| Compound | Symmetry | System | experiment | Method | Remark | Static permittivity |
|---|---|---|---|---|---|---|
| intermetallic LiHfIrSn | F-43m | - | - | DFT-PBEsol | - | 26.2 |
| Y2CN2O2 | P63/mmc | +2.25% uniaxial strain along [0001] | - | DFT (r2SCAN) | - | 11.6 |
| MgHfF6 | R-3 | - | - | DFT-PBEsol | - | 5.4 |
| Cd3MgTe3S | Cm | - | - | DFT-PBEsol | doubtful | 10.5 |
| Zn2SiO4 | I-42m | - | Zn2SiO4 (R-3): static permittivity = 6.6 (polycrystal, millimetre-wave dielectric measurement) | DFT-PBEsol | - | 6.8 |
| SiO2 | Cc | - | SiO2 (phase not stated): static permittivity = 3.9 | r²SCAN+D4 | - | 3.9 |
| MgCdSSe | Cm | - | - | DFT (r2SCAN) | - | 7.9 |
| CsPb2F5 | I4/mmm | +1.6% uniaxial strain along [100] | - | DFT-PBEsol | - | 21.3 |
| YWN3 (yttrium tungsten nitride) | Pm | - | - | DFT-PBEsol | doubtful | 27.1 |
| ZnCdSSe | Cm | - | - | DFT-PBEsol | doubtful | 10.2 |
| Sr2SiGeO6 | P21 | - | - | DFT-PBEsol | - | 11.0 |
| RbK3Na4S4 (rubidium potassium sodium sulfide) | I4mm | sheared by +3.6% between the [100] and [001] axes | - | DFT (r2SCAN) | - | 8.0 |
| Li2AgBiF6 (lithium silver bismuth fluoride) | R3 | - | - | DFT (r2SCAN) | - | 11.6 |
| K4GaBr5 (potassium gallium bromide) | I4 | - | - | DFT-PBEsol | - | 9.7 |
| HfZr2TiO8 (hafnium zirconium titanium oxide) | P-42m | - | - | DFT (r2SCAN) | - | 29.6 |
| NaAg3ZrSe4 | P-43m | -1% biaxial strain in the (111) plane | - | DFT-PBEsol | - | 7.5 |